Computed values

| crystal | symmetry | theory | remark | highest Γ-point phonon frequency [cm⁻¹] | measured |
|---|---|---|---|---|---|
| AsBO3 | #198 | DFT-r2SCAN | without LO-TO splitting | 1396 | - |
| CNNaO | #160 | DFT-HSE06 | without LO-TO splitting | 2299 | - |
| AuK3Te2 | #167 | r2SCAN+rVV10 | without LO-TO splitting | 195 | - |
| F7Pb2Sc | #71 | DFT-r2SCAN | without LO-TO splitting | 459 | - |
| KNa2O4P | #121 | r2SCAN+rVV10 | without LO-TO splitting | 1006 | - |
| P2Pd3S2Se6 | #164 | r2SCAN+rVV10 | without LO-TO splitting | 699 | - |
| Na5LuW4O16 | C2/m | DFT-r2SCAN | without LO-TO splitting | 983 | Na5LuW4O16 (I41/a): highest zone-centre phonon = 935 cm⁻¹ (powder, ATR-FTIR) |
| AlBS3 | #9 | DFT-r2SCAN | without LO-TO splitting | 736 | - |
| PbCl2-type BaBrCl | Pnma | r2SCAN+rVV10 | without LO-TO splitting | 195 | - |
| Pd3Se4Tl2 | #69 | r2SCAN+rVV10 | without LO-TO splitting | 251 | - |
| LiCuZnS2 | P3m1 | DFT-r2SCAN | without LO-TO splitting | 310 | - |
| Cl2LiY | #194 | r2SCAN+rVV10 | without LO-TO splitting | 388 | - |
| BDy3O9W | #173 | DFT-r2SCAN | without LO-TO splitting | 1346 | - |
| O14Rb3V5 | #157 | r2SCAN+rVV10 | without LO-TO splitting | 1011 | - |
| filled skutterudite Fe4P12Th | - | DFT-r2SCAN | without LO-TO splitting | 430 | - |
| KH2F3 | Immm | DFT-r2SCAN | without LO-TO splitting | 2775 | - |